Within DFT-HSE06, cubic CrGa4 (#229) is found to have a formation energy per atom of 0.03 eV/atom.
Within DFT (LDA), rhombohedral YAlCO (#166) is found to have an electron band mass of 0.37 m_e.
tetragonal yttrium fluoroselenide (YSeF) (#129) was studied in TASK, where its calculated energy band gap equals 2.67 eV.
Within DFT-PBEsol, tetragonal Ga3NSb2 (#119) is found to have a density of states N(E) averaged over approximately EF ± 0.2 eV of 0.328 states/eV per atom.
rhombohedral HgMg4SSe4 (#160) was studied in DFT-PBEsol, where its V/N equals 25.9 Å³ per atom.
When unstrained ZnWO4 (wolframite, monoclinic, P2/c) is measured, the highest zone-centre phonon is 908 cm⁻¹ (powder, 300 K, Raman scattering). Within MACE-MPA-0+D3(BJ) (machine-learned potential), monoclinic zinc tungstate (ZnWO4) (#13) (uniaxial [010] strain of +1%) (remark: without LO-TO splitting) is found to have an ω_max(Γ) of 853 cm⁻¹.
Within DFT (LDA), orthorhombic WRu3 (#59) is found to have a density of states N(E) averaged over approximately EF ± 0.2 eV of 0.985 states/eV per atom.
rhombohedral FeScF6 (#148) was studied in DFT (LDA), where its largest local magnetic moment (spin contribution) equals 4.139 μ_B.
Within DFT-r2SCAN, orthorhombic Sc2SSe2 (#71) is found to have a V/N of 23.3 Å³ per atom.
Within DFT-PBEsol, tetragonal PdSi2 (#140) is found to have a lowest Γ-point phonon frequency excluding acoustic modes (imaginary reported as negative) of 75.58 cm⁻¹.
Ti3VC2Si2 (P3m1) (on the lattice of Ti3VC2Ge2) was studied in MS1, where its density of states N(E) averaged over approximately EF ± 0.2 eV equals 0.563 states/eV per atom.
Within DFT-PBEsol, hexagonal Ti2WCu6 (#191) is found to have a B0 of 180 GPa.